Computed values

formula	space group	system	experiment	functional	atomic volume [Å³/atom]
ZrPd2In	P63/mmc	-	-	GGA-PBEsol	18.2
SrAl<sub>2</sub>C<sub>2</sub>	P-3m1	-	-	GGA-PBEsol	14.0
LaHBr<sub>2</sub>	P6<sub>3</sub>/mmc	-	-	HSE06+D3(BJ)	24.1
PbCd<sub>3</sub>SSe<sub>3</sub>	Pmm2	-	-	OFR2	29.6
TaRhNi<sub>2</sub>	I4/mmm	-	-	HSE	12.8
Sn<sub>2</sub>Ge<sub>3</sub>S<sub>2</sub>Se<sub>3</sub>	R3m	at 1 GPa	-	GGA-PBEsol	22.1
Ta<sub>2</sub>SiB	P6<sub>3</sub>/mmc	-	-	SCAN	14.0
Cs<sub>2</sub>RbTlPd<sub>2</sub>S<sub>4</sub>	Cm	-	-	MACE-MPA-0 (machine-learned potential)	29.5
ZrTe<sub>2</sub> (zirconium ditelluride)	R-3m	-1.2% uniaxial strain along [11-20]	-	r2SCAN+D3(BJ)	31.7
In<sub>2</sub>Al<sub>3</sub>As<sub>4</sub>Sb	R3m	-	-	GGA-PBEsol	26.1
Ag<sub>2</sub>SnF<sub>6</sub>	P-31m	-	-	r2SCAN+D3(BJ)-ATM	15.2
alpha-silver gallium oxide	-	-	AgGaO2 (Pna21): volume 13.59 Å³/atom (293 K, diffraction)	LDA	11.6